Calculated properties

molybdenum hemicarbide (P-3m1) by hybrid DFT (HSE06) => enthalpy of formation -0.08 eV atom⁻¹ [experiment: Mo2C (phase not stated): formation enthalpy -11 kcal/mol (298 K, combustion calorimetry)]
Al1 In1 O3 (R3m), 12 GPa by hybrid DFT (HSE06) => computed Eg^dir 4.604 eV
TaW3 (Immm), +1% biaxial strain in the (001) plane by mBEEF => D(E) averaged from about 0.2 eV below to about 0.2 eV above EF 0.359 states/eV per atom, mean Fermi speed 8.144 10⁵ m/s, strain energy 4.507 meV per atom, mean in-plane stress σ∥ (positive = tensile) 4.814 GPa
C2 Ga2 Ti3 V1 (P3m1) by DFT (LDA) => D(E) averaged from about 0.2 eV below to about 0.2 eV above EF 0.433 states/eV per atom
GaPOSeS2 (P1) by DFT (r2SCAN) => εs 7.4
ScPtLi2 (P4/mmm), at 10 GPa by PBEsol+SOC => D(E) averaged from about 0.2 eV below to about 0.2 eV above EF 0.597 states/eV per atom
Al2 In1 N1 P2 (P3m1), 16 GPa by DFT (r2SCAN) => computed band gap 0.74 eV
Cd1 Hg1 Te3 Zn1 (Cm) by DFT (PBEsol) => enthalpy of formation -0.30 eV atom⁻¹
B1 Ga3 In1 Sb5 (R3m) by DFT (PBEsol) => enthalpy of formation 0.11 eV atom⁻¹
Lu2 O6 W1 (I-42m) by DFT (PBEsol) => computed band gap 3.86 eV
ordered Ta0.5Nb0.5W3 (Cmmm) by DFT (r2SCAN) => room-temperature resistivity 4.6 μΩ cm
V2W3N5 (P-6m2) by DFT (r2SCAN) => enthalpy of formation -0.70 eV atom⁻¹
Cd1 Se1 Sn1 Te1 (Pm), at the lattice parameters of SnZnSeTe by DFT (PBEsol) => D(E) averaged from about 0.2 eV below to about 0.2 eV above EF 0.206 states/eV per atom, mean Fermi speed 5.803 10⁵ m/s
As1 Fr1 Na2 S4 (I-42m) by DFT (PBEsol) => bulk elastic modulus 23 GPa
Ni2 Sc3 Zn1 (P4/mmm) by DFT (r2SCAN) => volume 16.5 Å³ per atom
MgCd3O4 (P-43m) by SCAN (remark: doubtful: it includes the strain energy of another functional's geometry) => enthalpy of formation -1.60 eV atom⁻¹
Sr2Pt2GaGe (P4mm) by optB88-vdW => D(E) averaged from about 0.2 eV below to about 0.2 eV above EF 0.685 states/eV per atom
TaNb5S6 (P-31m), +3% biaxial strain in the (0001) plane, other dimensions held by DFT (r2SCAN) => average nearest-neighbour interatomic distance 2.558 Å, smallest first-neighbour distance of niobium 2.562 Å, maximum first-shell bond length around niobium 2.575 Å
silver aluminum ditelluride (Pmn21), biaxially strained by -0.8% in the (100) plane by hybrid DFT (HSE06) => volume 30.8 Å³ per atom [experiment: unstrained AgAlTe2 (I-42d): volume 29.31 Å³/atom (diffraction)]
Cr1 V1 (Pm-3m) by rSCAN => enthalpy of formation 0.05 eV atom⁻¹
AlSbF6 (C2/m) by DFT (PBEsol) => mean distance between the aluminum site and the 6 closest atoms 1.818 Å
Al1 Hg2 I4 In1 (P1) by N12-SX => computed band gap 2.06 eV
CsCaCO3F (P-6m2), on the lattice of CsSrCO3F by hybrid DFT (HSE06) => computed band gap 5.85 eV
PtPd2 (P-3m1) by EAM (force field) (remark: without LO-TO splitting) => ω_max(Γ) 191 cm^-1
ordered Mn2Ga0.5Al0.5 (Cmmm) by DFT (r2SCAN) (remark: without LO-TO splitting) => ω_max(Γ) 370 cm^-1
Mg3Hg3Se5Te (P3m1) by DFT (r2SCAN) => volume 28.9 Å³ per atom
h-MgO (P63/mmc), at 2 GPa by HLE17 => computed Eg^dir 4.834 eV [experiment: MgO (rock-salt, Fm-3m) at ambient pressure: band gap 7.8 eV (approximate)]
Mn3MoCo4 (I4/mmm) by DFT (PBEsol) (remark: doubtful) => enthalpy of formation -0.04 eV atom⁻¹
Au1 In1 Mg1 (F-43m) by DFT (r2SCAN) (remark: without LO-TO splitting) => ω_max(Γ) 206 cm^-1
Mo1 Ta4 (R-3m), uniaxial strain ∥ [11-20]: +0.75% by DFT (r2SCAN) => D(E) averaged from about 0.2 eV below to about 0.2 eV above EF 1.010 states/eV per atom, strain energy 0.529 meV per atom, applied uniaxial stress (σ > 0 for tension) 1.367 GPa
Ba2AlAsO6 (Fm-3m) by SevenNet-0 (machine-learned potential) => Hill shear modulus 45.91 GPa, VRH-averaged elastic modulus E 125.5 GPa, elastic constant C11 163.5 GPa, elastic constant C12 153.8 GPa, elastic constant C44 130.6 GPa, Hill-averaged Poisson ratio 0.367
As1 N1 O1 (P-4) by DFT (r2SCAN) => volume 15.0 Å³ per atom